Calculated properties

TiWN (P3m1) by rVV10 => volume per atom 12.5 Å3/atom
Ba3BPO3 (P63/mmc) by DFT (PBE) => volume per atom 23.4 Å3/atom [measured: volume = 22.13 Å³/atom (diffraction)]
As₂GaAl₂N₅ (R3m) by DFT-LDA => volume per atom 12.6 Å3/atom
HfWN₂ (P3m1) by PET-OMat-S (machine-learned potential) => volume per atom 13.5 Å3/atom
Ta₃Nb₃Ru₂C₄ (P-3m1) by MACE-MPA-0 (machine-learned potential) => volume per atom 13.2 Å3/atom
TaNbN2 (P-6m2), -1% uniaxial strain along [0001] by DFT (PBE) => volume per atom 10.8 Å3/atom
MgSnN₂ (P-6m2) by DFT (PBE) => volume per atom 13.3 Å3/atom
HfCu (Pm-3m) by PET-OMAD-S (machine-learned potential) => volume per atom 16.3 Å3/atom
Chevrel phase Mo₆CaS₈ by GFN1-xTB (tight binding) => volume per atom 17.7 Å3/atom
PbCd₂S₃ (Cc), uniaxially strained by -1.2% along [010] by DFT (PBEsol) => volume per atom 27.2 Å3/atom
IrCo₂CuAl₂ (P-4m2) by DFT (PBEsol) => volume per atom 15.0 Å3/atom
Al₂NP (P-4m2), 67% unlike-species pairs, Pm ordering by PET-OMat-S (machine-learned potential) => volume per atom 15.0 Å3/atom
ThRu2Ge2 (I4/mmm), +0.8% uniaxial strain along [110] by PET-OMat-S (machine-learned potential) => volume per atom 18.6 Å3/atom
Ruddlesden–Popper Sr₂FeO₃F, -0.5% equibiaxial strain in (001) by DFT (PBE) => volume per atom 14.2 Å3/atom [measured: unstrained Sr2FeO3F (P4/nmm): volume = 14.05 Å³/atom (293 K, diffraction)]
Cu₂FeGeS₄ (I-42m) by SevenNet-0 (machine-learned potential) (remark: not the ground state) => volume per atom 18.7 Å3/atom [measured: volume = 18.63 Å³/atom (diffraction)]
Li2PbMgP2O8 (P-3) by CHGNet 0.3.0 (machine-learned potential) => volume per atom 11.2 Å3/atom